At the GGA-PBEsol level, intermetallic Mn3Pt [P-4m2] shows a mean atomic volume of 12.6 Å³ per atom. When Mn3Pt (Pm-3m) is measured, the volume is 14.08 Å³/atom (diffraction).

According to GGA-PBEsol, intermetallic ScTi4Mg5 [P4/mmm] has a mean atomic volume of 19.5 Å³ per atom.

At the r2SCAN+rVV10 level, ordered Ge0.5Sn0.5Te0.25S0.25Se0.5 [Cm] (pressurized to 1 GPa) shows a mean atomic volume of 25.2 Å³ per atom.

At the AM05 level, CsAlS2 (cesium aluminum sulfide) [C2/c] shows a mean atomic volume of 31.8 Å³ per atom.

According to GGA-PBEsol, SiC [P3m1] (+2% uniaxial strain along [1-100]) has a mean atomic volume of 10.5 Å³ per atom. Measurements on unstrained SiC (R3m) find a volume of 10.36 Å³/atom (diffraction).

According to vdW-DF2, PtS2 [R-3m] (at 4 GPa) has a mean atomic volume of 21.7 Å³ per atom. As measured, PtS2 (P-3m1) at ambient pressure has a volume of 18.26 Å³/atom (diffraction).

At the GFN1-xTB (tight binding) level, ordered Mo0.125W0.875 [P4/mmm] shows a mean atomic volume of 17.2 Å³ per atom.

At the PET-OMAD-S (machine-learned potential) level, InGa3Al3Sb7 (indium gallium aluminum antimonide) [R3m] shows a mean atomic volume of 29.6 Å³ per atom.

According to LDA, Cu2ZnSnS4 [I-42m] (+0.75% uniaxial strain along [110]) has a mean atomic volume of 19.2 Å³ per atom. When unstrained Cu2ZnSnS4 (I-4) is measured, the volume is 20.02 Å³/atom (293 K, diffraction).

According to rev-vdW-DF2, tetracyanoethylene [P2_1/c] (pressurized to 8 GPa) has a mean atomic volume of 11.2 Å³ per atom.

At the r²SCAN level, intermetallic FeRhCo2 [P4/mmm] shows a mean atomic volume of 12.2 Å³ per atom.

According to r²SCAN, intermetallic CoPt3Fe4 [C2/m] has a mean atomic volume of 13.4 Å³ per atom.